Calculated properties

| Formula | Space group | Case | Functional | Atomic volume [Å³/atom] | measured |
|---|---|---|---|---|---|
| RbZn<sub>4</sub>As<sub>3</sub> | P4/mmm | ε_[110] = +0.8%, uniaxial | PBEsol+D3(BJ) | 20.6 | unstrained RbZn4As3 (P4/mmm): volume 22.52 Å³/atom (200 K, diffraction) |